crystal & symmetry & method & mean atomic volume [A^3/atom] & lab value \\
\hline
B2 ScPt & No. 221 & MS2 & 17.5 & volume = 17.45 Å³/atom (diffraction) \\